Calculated properties

At the PBE+D3(BJ) level, MgS (P63mc) (-2% biaxial strain in the (0001) plane) shows a volume of 21.7 Å³ per atom. Experiment gives unstrained MgS (Fm-3m) a volume of 17.61 Å³/atom (diffraction). At the PBEsol level, Mg2AlGa3O8 (magnesium aluminum gallium oxide) (R-3m, rhombohedral) shows a density of 4.791 g/cm³, a mean distance to the nearest neighbour of 1.954 Å, a lattice constant a of 5.888 Å, a lattice constant c of 14.30 Å and a mean distance from the Al site to its 6 nearest neighbours of 1.938 Å. According to PBE+U, the Eu-Au-Cd compound EuAuCd (Pnma, orthorhombic) has a volume of 26.3 Å³ per atom. As measured, it has a volume of 24.91 Å³/atom (diffraction). At the PBEsol level, a two-dimensional crystal of PbTiCl3I3 (+1.6% in-plane biaxial strain) shows an electron affinity of 5.08 eV. According to r²SCAN, YZnGaO4 (yttrium zinc gallium oxide) (R3m, rhombohedral) (remark: doubtful: it includes the strain energy of another functional's geometry) has a formation energy of -2.62 eV per atom. At the PBEsol level, rhombohedral LaAlO3 (uniaxial strain ε = +0.75% along [11-20]) shows a lowest optical phonon at the zone centre (negative if imaginary) of 46.89 cm⁻¹. At the PET-OMat-S+D3(BJ) (machine-learned potential) level, AsGa3N4 (P3m1, trigonal) shows a formation energy of -0.17 eV per atom. At the SevenNet-l3i5 (machine-learned potential) level, HfVSe4 (hafnium vanadium selenide) (Pc, monoclinic) ((001)-plane biaxial strain: -0.75%) shows an energy relative to the unstrained cell of 0.740 meV/atom and a mean in-plane stress, positive in tension of -0.716 GPa. According to GFN1-xTB (tight binding), Ge (Ia-3, cubic) has a volume of 22.6 Å³ per atom. Measurements on Ge (Fd-3m) find a volume of 22.64 Å³/atom (298 K, diffraction). According to r²SCAN, a two-dimensional crystal of InGaSSe (+0.5% in-plane biaxial strain) has a mean electron effective mass of 0.22 electron masses. According to PBEsol, GaAlN2 (gallium aluminum nitride) (R-3m, rhombohedral) has a lowest optical phonon at the zone centre (negative if imaginary) of 197.1 cm⁻¹. At the SCAN level, the Au-Al-Sn compound Au2AlSn (P-6m2, hexagonal) (uniaxial strain ∥ [0001]: -2.25%, transverse dimensions constant) shows a density of states within about 0.2 eV of the Fermi level of 0.266 states/eV per atom, a mean Fermi velocity of 11.52 10⁵ m/s, an energy relative to the unstrained cell of 7.133 meV/atom and a uniaxial stress, positive in tension of -4.885 GPa. According to PBE, Na3VAs2Cl2 (Fmm2) has a hole mass (harmonic mean over directions) of 0.911 m_e. At the PBE level, Ta2NbSi6 (tantalum niobium silicide) (C222, orthorhombic) ((001)-plane biaxial strain: +2%) (remark: doubtful: the average over energy may be far from the value at the Fermi level itself, and can even change the other way) shows a density of states within about 0.2 eV of the Fermi level of 0.354 states/eV per atom. According to PET-OMAD-S (machine-learned potential), Re3N (rhenium nitride) (P-6m2, hexagonal) ((11-20)-plane biaxial strain: +3%) has an energy relative to the unstrained cell of 47.18 meV/atom and a mean in-plane stress, positive in tension of 20.07 GPa. At the PET-OMat-S (machine-learned potential) level, MnFe2Ni3 (P4/mmm) shows an elastic constant C44 of 117.5 GPa. According to revPBE, InAs (indium arsenide) (Pa-3, cubic) has a volume of 28.1 Å³ per atom. When InAs (F-43m) is measured, the volume is 27.79 Å³/atom (diffraction). At the HSE06+D3(BJ)-ATM level, wurtzite MgO (P6_3mc, hexagonal) shows a computed band gap of 5.09 eV. In experiments on MgO (Fm-3m), the band gap is 7.8 eV. At the r²SCAN level, BaAg2S2 (barium silver sulfide) (P-3m1, trigonal) shows an elastic constant C33 of 96.36 GPa, an elastic constant C44 of 13.65 GPa, a Poisson's ratio (Hill average) of 0.339, a longitudinal speed of sound in a polycrystal of 3.812 km/s, a transverse speed of sound in a polycrystal of 1.880 km/s and an elastic Debye temperature of 217.0 K. According to r²SCAN, Hg3SeTe2 (P-3m1) (remark: doubtful: it includes the strain energy of another functional's geometry) has a formation energy of -0.04 eV per atom. At the r²SCAN level, GaAlInP3 (gallium aluminum indium phosphide) (P3m1, trigonal) shows a formation energy of -0.52 eV per atom. At the rSCAN level, rocksalt HfN shows a volume of 11.6 Å³ per atom. As measured, it has a volume of 11.53 Å³/atom (diffraction). At the PBEsol level, the Co-Pt-Ni-Al compound CoPt2NiAl4 (Amm2, orthorhombic) ((001)-plane biaxial strain: +3%) shows a volume of 13.4 Å³ per atom. At the r²SCAN level, a two-dimensional crystal of Sn2ZrSe6 (tin zirconium selenide) shows an electron affinity of 5.55 eV.